DFT results

At the GGA-PBE level, CuPt-ordered AsIn2P (+3% (0001) biaxial strain) (remark: without LO-TO splitting) shows an ω_max(Γ) of 285 1/cm. At the r²SCAN level, Ti3ZrNb2N6 (P3m1) (at 4 GPa) shows an a-axis lattice constant of 3.057 Å, a unit-cell edge length c of 15.15 Å, a calculated density of 6.834 g/cm^3, a mean nearest-neighbour (NN) spacing of 2.147 Å, a smallest first-neighbour distance of titanium of 2.106 Å and a maximum first-shell bond length around titanium of 2.148 Å. At the PET-OMAD-S (machine-learned potential) level, orthorhombic AlAs3Ga3P (#38) (under uniaxial strain of +1.6% in the [010] direction) shows a strain energy per atom of 1.771 meV atom⁻¹ and an axial stress under uniaxial loading (tensile positive) of 1.599 GPa. In the lab, unstrained Lu2Si2O7 (C2/m) shows an optical gap of 7.15 eV (10 K, exciton peak in synchrotron VUV luminescence excitation). At the PBE0@PBE level, monoclinic Lu2Si2O7 (lutetium pyrosilicate) (#12) (under uniaxial strain of +2.4% in the [100] direction) shows a calculated Eg of 7.22 eV. According to LDA, monoclinic CdCoS2Sb2 (#6) has an enthalpy of formation of -0.31 eV/atom. According to rev-vdW-DF2, hexagonal ClGa2P (#187) has a calculated direct band gap of 0.886 eV. According to GGA-PBEsol, monoclinic GeO8Sn3 (#12) has an enthalpy of formation of -1.69 eV/atom. According to GGA-PBE, orthorhombic Cs2Se2Te (#36) (under uniaxial strain of -0.8% in the [010] direction) has a hole effective mass (harmonic mean over directions) of 1.648 m₀, a strain energy per atom of 0.216 meV atom⁻¹ and an axial stress under uniaxial loading (tensile positive) of -0.160 GPa. According to LDA, a sheet of Ti2S3Se (-1% uniaxial strain along a shortest lattice vector) has an in-plane transverse strain of 0.331 %. According to r²SCAN+rVV10, trigonal CoH2O2 (#164) (+1.6% (0001) biaxial strain) has a calculated Eg of 0.00 eV. At the MACE-MPA-0 (machine-learned potential) level, monoclinic NbO4Ta (#14) shows a Voigt–Reuss–Hill shear modulus of 73.03 GPa and an aggregate Young's modulus Y (VRH) of 200.3 GPa. According to GGA-PBEsol, CSe2 (Ima2) has a calculated density of 3.991 g/cm^3, a mean nearest-neighbour (NN) spacing of 1.988 Å, an a-axis lattice constant of 10.63 Å, a b of 9.787 Å, a unit-cell edge length c of 5.438 Å and a mean distance d_avg of the 2 nearest atoms from the Se site of 2.003 Å.